First-principles data

compound; space group; functional; remark; highest optical phonon frequency at Γ [cm⁻¹]; measured
KF; Fm-3m; r2SCAN; without LO-TO splitting; 193; highest zone-centre phonon 185.8 cm⁻¹
Zn2Ge3O8; P4_332; r2SCAN; without LO-TO splitting; 774; -
Al2MoO6; P4_2/mnm; r2SCAN; without LO-TO splitting; 873; -
spinel MnCr2O4; -; r2SCAN+U; without LO-TO splitting; 683; -
Er2SiO4S; Cmce; r2SCAN; without LO-TO splitting; 991; -
tetragonal LiBO2; -; r2SCAN; without LO-TO splitting; 969; -
Ba2TeSe2; I4/mmm; r2SCAN+rVV10; without LO-TO splitting; 169; -
K6Na2MnW6O24·12H2O; R-3m; r2SCAN+U; without LO-TO splitting; 3646; -